DFT results

- monoclinic O4 W1 Zn1 (010) (space group P2_1/c), thickness t = 4.7 Å: PET-OMat-S (machine-learned potential) surface energy σ 0.4 J/m²
- tetragonal Nb1 O3 Sr1 (space group I4/mcm), neutral Sr vacancy, 40-atom simulation cell: HSE average DOS within approximately ±0.4 eV of the Fermi level 0.206 states/eV per atom
- Hf4Mn2Fe3Co3 (space group P-1): GGA-PBEsol calculated band gap 0.0 eV
- triclinic Ag4 Se5 Sn2 (space group P-1), S on the Se site (next to 6 Sn), 1/15 substitution: r²SCAN a 4.180 Å, b 4.182 Å, lattice constant c 18.38 Å, mean distance between the dopant and its 6 nearest neighbours 2.938 Å, volume change per atom -0.731 %
- orthorhombic Ag5 Au6 Cu1 (001) (space group Immm), thickness t = 18.2 Å: r2SCAN+rVV10 surface energy σ 1.3 J/m²
- MoZn3 (space group P63/mmc): r²SCAN average volume per atom 14 Å^3/atom
- Sc6AsS5 (space group C2/m), (010) surface, 11.0 Å film: r²SCAN average DOS within approximately ±0.2 eV of the Fermi level 0.457 states/eV per atom
- tetragonal Ag5 Ti2 (space group I4/mmm): r2SCAN+rVV10 average DOS within approximately ±0.2 eV of the Fermi level 0.348 states/eV per atom
- orthorhombic Al2 In1 Sb3 (010) (space group Imm2), thickness t = 20.0 Å: r²SCAN average nearest-neighbor distance 2.692 Å, vertical distance between the film's topmost and bottommost nuclei 18.54 Å, shortest interatomic distance d_min 2.645 Å
- monoclinic Ag3 Au2 Pd2 (110) (space group C2/m), thickness t = 3.7 Å: GGA-PBEsol surface energy σ 1.6 J/m²
- tetragonal Mo2 Ta1 Ti1 (110) (space group P4mm), thickness t = 4.4 Å: r²SCAN surface energy σ 2.6 J/m²
- Ta2Nb4CN5 (space group C2/m), (100) surface, 16.9 Å film: MS-B86bl work function Φ 3.4 eV
- monoclinic Ge2 S1 Se1 (space group Cm), neutral Ge vacancy (site 7 of 8), 48-atom simulation cell: r²SCAN calculated largest gap near EF 0.357 eV, calculated energy separation between the highest filled and lowest empty states 0.000 eV; vs expt.: undoped Ge2 S1 Se1 (alloy, Pnma): band gap 1.28 eV (optical absorption)
- tetragonal Ga1 Mg1 Pd1 (100) (space group I4mm), thickness t = 6.5 Å: rMS-RPBEl work function Φ 3.6 eV
- alpha-PbO2-type SnO2, As on the O site, 1/16 substitution: LDA (remark: doubtful: it includes the strain energy of another functional's geometry) ΔE_sub 7.0 eV
- MnCoSn4, (100) film, about 10 Å thick: HSE average DOS within approximately ±0.2 eV of the Fermi level 0.373 states/eV per atom, spin polarization near the Fermi level -14.92 %, max. atomic spin moment ms 4.100 μ_B
- monoclinic Mg4 Pd2 Sn5 (space group P2/m), Ga on the Sn site (site 2 of 3), 1/15 substitution: MS2 average DOS within approximately ±0.4 eV of the Fermi level 0.375 states/eV per atom
- rhombohedral Fe4 Mn3 (space group R3), Cu on the Fe site (site 2 of 2), 1/20 substitution: r2SCAN+rVV10 (remark: doubtful: the cells may differ in a second way, such as a distortion that only some of them made, so their differences needn't come from the stated change) ΔE_sub -2.7 eV
- Cr2Fe5 (space group I4/mmm), (101) surface, 8.4 Å film: GGA-PBEsol (remark: doubtful) net magnetization 1.5 Bohr magnetons per atom
- hcp Ni (space group P63/mmc), (11-20) surface, 3.7 Å film: LDA work function Φ 4.9 eV; vs expt.: Ni (Fm-3m): work function 5.1 eV (measured in UHV)
- phenacite-type Ge3N4, Ni on the Ge site, 1/18 substitution: vdW-DF-cx (remark: doubtful: it includes the strain energy of another functional's geometry) ΔE_sub 3.5 eV
- monoclinic Al3 Ti8 (space group C2/m), neutral Ti vacancy (site 1 of 4), Al-rich environment, 33 atoms per supercell: GGA-PBEsol formation energy 1.8 eV
- orthorhombic Ca1 Cl1 Cs2 I3 (010) (space group Immm), thickness t = 12.1 Å: HSEsol calculated band gap 4.8 eV
- trigonal As1 Hf4 P1 Sb2 (11-20) (space group P-3m1), thickness t = 9.5 Å: GGA-PBEsol surface energy σ 1.7 J/m²
- NaBa3Ru2O9 (space group P-3m1), Ca substituting for Ba (site 1 of 2), 1 in 6: r2SCAN+SOC average DOS within approximately ±0.4 eV of the Fermi level 0.626 states/eV per atom
- monoclinic Br2 O2 Pb4 S1 (010) (space group C2/m), thickness t = 8.1 Å: HISS calculated band gap 3.2 eV
- rhombohedral Cl1 O3 Tl1 (space group R3m), neutral Cl vacancy, 35-atom cell, μi = μi(pure element): r²SCAN (remark: doubtful: the cell's symmetry or starting geometry may have kept it from a lower structure) formation energy 4.6 eV
- V2In (space group I4/mmm), (110) surface, 8.9 Å film: r²SCAN calculated band gap 0.0 eV
- tetragonal Ag3 Pd1 Sc4 (110) (space group P4/mmm), thickness t = 7.1 Å: HSE03 calculated band gap 0.0 eV
- hexagonal Ca1 Ge3 Rh6 Sb1 (space group P-6m2), Sn on the Ge site, 1/9 substitution: AM05 (remark: doubtful: it includes the strain energy of another functional's geometry) ΔE_sub 0.6 eV
- cubic Ge1 Mg2 O4 (space group Fd-3m), Pt on the Ge site, 1/8 substitution: HSE (remark: doubtful) calculated largest gap near EF 1.381 eV; vs expt.: Ge1 Mg2 O4 (spinel, Fd-3m): optical gap 5.1 eV (film, spectroscopic ellipsometry)
- monoclinic Al5 Co2 Ni2 Ru1 (space group Cm): GGA-PBEsol (remark: doubtful: it relaxed to a cell whose proportions differ from the given one's by over 8%) ΔEf -0.6 eV/atom